DFT results

Q: What does DFT-PBEsol give for hexagonal RuHfN2 (space group P-6m2) (remark: doubtful)?
A: The E_f is -0.30 eV/atom.

Task: estimate the DFT-PBE result for a freestanding sheet of NbSTe.
Answer: average DOS within approximately ±0.2 eV of the Fermi level 1.128 states/eV per atom

Task: estimate the TPSS result for a freestanding sheet of ScSbSe2Te (strained +2% along both in-plane axes) (remark: doubtful).
Answer: E_vac − E_VBM 4.98 eV

Q: What does r2SCAN+rVV10 give for trigonal VHfSiO6 (space group P3m1) (pressurized to 10 GPa)?
A: The magnetization M is 0.11 μB/atom.

Task: estimate the PET-OMat-S (machine-learned potential) result for orthorhombic Be3PBi (space group Pmm2).
Answer: E_f 0.20 eV/atom

Task: estimate the DFT-r2SCAN result for C15 Pt2Ca.
Answer: average DOS within approximately ±0.2 eV of the Fermi level 0.653 states/eV per atom, Voigt–Reuss–Hill shear modulus 63.38 GPa, Hill Young's modulus E_H 166.4 GPa, single-crystal elastic constant C11 214.8 GPa, single-crystal elastic constant C12 115.1 GPa and single-crystal elastic constant C44 74.46 GPa

Q: What does DFT-r2SCAN give for orthorhombic Cd3SeTe2 (space group Imm2)?
A: The calculated E_g is 0.98 eV.

Q: What does DFT (LDA) give for BiSbS2I2 (space group Pmn21) (remark: doubtful: it includes the strain energy of another functional's geometry)?
A: The E_f is -0.61 eV/atom.

Q: What does EAM (force field) give for tetragonal AlAgCoTi (space group P4mm) (remark: doubtful: it relaxed to a cell whose proportions differ from the given one's by over 8%)?
A: The incompressibility is 108 GPa.

Q: What does LDA (VWN) give for tetragonal MnIr (space group P4/mmm) (remark: not the ground state)?
A: The average DOS within approximately ±0.2 eV of the Fermi level is 1.080 states/eV per atom, the average Fermi velocity is 4.562 10⁵ m/s, the electron spin polarization in an energy window around E_F is 12.77 % and the maximum local spin moment is 1.105 μ_B.

Q: What does DFT (LDA) give for a sheet of Sn2Pb2S3Te (remark: doubtful)?
A: The E_vac − E_VBM is 3.48 eV.

Task: estimate the DFT-PBEsol result for rhombohedral In2TeS (space group R-3m) (pressurized to 0.5 GPa).
Answer: average DOS within approximately ±0.2 eV of the Fermi level 0.463 states/eV per atom and average Fermi velocity 7.638 10⁵ m/s

Task: estimate the r2SCAN+rVV10 result for orthorhombic NbBiPb2O6 (space group Pmm2).
Answer: cell parameter a 3.925 Å, unit-cell parameter b 7.927 Å, unit-cell edge length c 5.325 Å, density ρ 8.141 g/cm3, ⟨d_NN⟩ 2.080 Å and shortest Pb–neighbor distance in the first coordination shell 2.316 Å

Q: What does SevenNet-l3i5 (machine-learned potential) give for tetragonal CuLiI2 (space group P4/mmm)?
A: The lowest optical-branch frequency at the BZ center (negative for an imaginary mode) is -49.07 cm^-1.

Task: estimate the rVV10 result for wurtzite ZnSe (space group P63mc).
Answer: calculated E_g 0.92 eV
Experiment gives it a band gap of 2.8 eV (wurtzite, 300 K, direct).

Task: estimate the PET-OMAD-S (machine-learned potential) result for cubic double perovskite NbYBa2O6 ((111) in-plane biaxial strain of +1%).
Answer: average volume per atom 15.1 Å³ per atom
In the lab, unstrained NbYBa2O6 (Fm-3m) shows a volume of 14.99 Å³/atom (diffraction).

Q: What does revPBE+D3(BJ) give for trigonal Sn2CuAu (space group P-3m1) (under uniaxial strain of -0.75% in the [1-100] direction) (remark: doubtful: the k-mesh, or the interpolation on it, may be too coarse)?
A: The average DOS within approximately ±0.2 eV of the Fermi level is 0.317 states/eV per atom and the average Fermi velocity is 11.43 10⁵ m/s.

Q: What does SevenNet-l3i5 (machine-learned potential) give for orthorhombic V3N5 (space group Cmcm)?
A: The E_f is -0.59 eV/atom.

Task: estimate the DFT (LDA) result for Hf2Ru2AsP (space group P-6) (-2% biaxial strain in the (0001) plane).
Answer: average volume per atom 14.7 Å³ per atom

Q: What does DFT-PBE give for trigonal AlGaPSb (space group P3m1) (remark: doubtful: the gap is so narrow that the bands may be inverted)?
A: The m_e* is 0.18 m₀.

Q: What does AM05 give for Sr2HfFeO6 (space group Fm-3m) (+1.6% biaxial strain in the (001) plane)?
A: The magnetization M is 0.20 μB/atom.

Task: estimate the rSCAN result for monoclinic Zr2HfGeO8 (space group Cm).
Answer: calculated minimum vertical band gap 4.244 eV

Q: What does DFT-PBEsol give for L10 CoNi (remark: without LO-TO splitting)?
A: The highest phonon wavenumber at q = 0 (without LO–TO splitting) is 279 cm^-1.

Q: What does optB86b-vdW give for monoclinic Pd3CoGeSi3 (space group Pm)?
A: The average volume per atom is 14.3 Å³ per atom.